At the LDA level, a substitutional Ga impurity at the Sn site (next to 4 Ge) in trigonal Sn2SiGe3 (P3m1) (1 in every 8 substituted) (remark: doubtful: it includes the strain energy of another functional's geometry) shows a substitution energy of -0.16 eV.

According to vdW-DF-cx, tetragonal FeCu (P4/mmm) has a density of states within about 0.4 eV of the Fermi level of 0.847 states/eV per atom, a spin polarisation near the Fermi level of -54.02 % and a largest spin moment on one atom of 2.492 μB. In the lab, Fe0.5Cu0.5 (alloy, Fm-3m) shows an ordered moment of 2.35 μB (for Fe, low-temperature saturation magnetization).

According to PBEsol, a substitutional Bi impurity at the Ge site in tetragonal Si2CGe (P-4m2) (1 in every 8 substituted) has a density of states within about 0.4 eV of the Fermi level of 0.262 states/eV per atom.

At the PBEsol level, Ga2NAs (P3m1) shows a density of states within about 0.4 eV of the Fermi level of 0.139 states/eV per atom.

According to MACE-MPA-0 (machine-learned potential), BaSrTiSnO6 (Pmmm) has a volume of 13.4 Å³ per atom.

According to r2SCAN, a substitutional Zr impurity at the Hf site in a sheet of HfTiSe4 (1 in every 6 substituted) has a substitution energy of -0.05 eV.

At the PBEsol level, In3GaSb3P (Pm) shows a bulk modulus of 48 GPa.

At the LDA level, a free-standing 2D crystal of hexagonal tungsten(IV) sulfide (P6_3/mmc) (thickness of 4 layers) shows an ionization energy of 5.35 eV. Experimentally, WS2 (R3m) has an ionisation energy of 5.74 eV (film, 1 layer).